Simulation summary

* hexagonal CsC8 (cesium graphite) (#180): r²SCAN+rVV10 net spin moment 0.00 μ_B/atom
* monoclinic Ga2KNaO12Ti4 (#11), (001) face: r²SCAN+rVV10 E_vac − E_VBM (semilocal DFT) 5.14 eV, semilocal EA 1.59 eV
* rhombohedral B4C17Ti14W4 (#166), (0001) face: DFT-r2SCAN electron work function 6.51 eV
* tetragonal GaNaSi2Te6 (#140): DFT-PBEsol net spin moment 0.00 μ_B/atom
* Li4Ti5O12 (C2/c), elements: metals: DFT-HSE06 formation energy E_f of the most favorable swap defect between two different elements -0.19 eV
* Hf2TiMoC4 (P2/m): DFT-r2SCAN D_calc 10.10 g/cm^3, energy above the convex hull of competing phases 89 meV atom⁻¹, cohesive energy 7.47 eV atom⁻¹, N(E_F) 0.37 per eV per atom
* Heusler Co2FeSi, (210) face: DFT-r2SCAN specific surface energy 2.68 J m-2
* orthorhombic BaCdS2 (#62): r²SCAN+rVV10 atomic volume 26.3 Å³ per atom; vs measured: volume 26.38 Å³/atom (diffraction)
* orthorhombic La2Pb3Rh4 (#64), (111) face: r²SCAN+rVV10 electron work function 3.18 eV
* cubic K15O8 (#216): DFT-r2SCAN formation enthalpy -1.13 eV atom⁻¹
* orthorhombic silicon disulfide: r²SCAN+rVV10 formation enthalpy -0.75 eV atom⁻¹; vs measured: formation enthalpy -250.6 kJ/mol, or -0.8658 eV/atom (298 K)
* rhombohedral GeOs4Te7 (#146), (3-1-21) face: DFT-r2SCAN specific surface energy 1.00 J m-2
* rhombohedral AlAsO4 (aluminum arsenate) (#148): r²SCAN+rVV10 formation enthalpy -2.06 eV atom⁻¹; vs measured: AlAsO4 (P3121): formation enthalpy -1431.1 kJ/mol (298.15 K)
* Mg7Zn5O12 (P4/mmm): DFT-HSE06 smallest HSE06 direct gap between the first and second conduction bands near the band edge (up to 5 eV) 1.67 eV
* orthorhombic Ge2SmY (#31): DFT-r2SCAN atomic volume 23.4 Å³ per atom
* orthorhombic PbO (lead(II) oxide) (#63): DFT-HSE06 calculated E_g^dir 2.72 eV, calculated energy gap including spin-orbit interaction 2.59 eV; vs measured: PbO (P4/nmm): smallest direct gap 2.84 eV (300 K, optical absorption); PbO (α, P4/nmm): band gap 1.96 eV (direct)